DFT-HSE06 gives rock-salt HgS in Fm-3m, no. 225 a mean atomic volume of 20.9 Å³/atom. In the lab, HgS (F-43m) shows a volume of 25.05 Å³/atom (diffraction).
MS-PBEl predicts that cubic NbRu4Al in F-43m, no. 216 has a mean atomic volume of 15.1 Å³/atom.
DFT-r2SCAN gives orthorhombic TaPd3Si5 in Imm2, no. 44 a mean atomic volume of 16.6 Å³/atom.
HSE06+D3 gives monoclinic C8H6N2S6 in P21/c, no. 14 (1 GPa) a mean atomic volume of 13.0 Å³/atom. Experimentally, C8H6N2S6 (P21/c) at ambient pressure has a volume of 13.60 Å³/atom (150 K, diffraction).
r²SCAN+rVV10 gives trigonal ordered MoS0.5SeTe0.5 in P3m1, no. 156 a mean atomic volume of 21.1 Å³/atom.
PET-OMat-S (machine-learned potential) predicts that trigonal MgMn7S4Se4 in P3m1, no. 156 (remark: not the ground state) has a mean atomic volume of 24.3 Å³/atom.
DFT-r2SCAN gives PtO in P63mc a mean atomic volume of 12.2 Å³/atom. Experiment gives PtO (P42/mmc) a volume of 12.34 Å³/atom (diffraction).
DFT-r2SCAN gives hexagonal K4Na2AsBi in P-6m2, no. 187 a mean atomic volume of 35.8 Å³/atom.
DFT-r2SCAN gives monoclinic ordered Pb3Cd2Se2Te0.5S2.5 in Pm, no. 6 (uniaxial strain ε = -1.5% along [100]) a mean atomic volume of 25.8 Å³/atom.
PET-OMat-S+D3(BJ) (machine-learned potential) predicts that monoclinic SbNS2F6 in C2/m, no. 12 (2 GPa) has a mean atomic volume of 15.3 Å³/atom.
MACE-MPA-0+D3(BJ) (machine-learned potential) predicts that Na2MnSiSe4 in P-4 (+0.5% biaxial strain in the (100) plane) (remark: doubtful: the cells may differ in a second way, such as a distortion that only some of them made, so their differences needn't come from the stated change) has a mean atomic volume of 23.6 Å³/atom.
PET-MAD-S 1.6 (machine-learned potential) gives Li3PdGa2Al3 in P-62m a mean atomic volume of 15.5 Å³/atom.
DFT-PBEsol predicts that α-SrSiO3 in C2/c has a mean atomic volume of 14.8 Å³/atom. In experiments on it, the volume is 14.92 Å³/atom (293 K, diffraction).
DFT-PBEsol predicts that rhombohedral AgGaTe2 in R3m, no. 160 has a mean atomic volume of 30.4 Å³/atom. As measured, AgGaTe2 (I-42d) has a volume of 29.51 Å³/atom (diffraction).
HSE12s predicts that rhombohedral Nb3Ru4In in R-3m, no. 166 (biaxially strained by +0.75% in the (0001) plane) has a mean atomic volume of 15.6 Å³/atom.
DFT-PBEsol predicts that orthorhombic Cr2Pd3Ir3 in Fmmm, no. 69 has a mean atomic volume of 13.7 Å³/atom.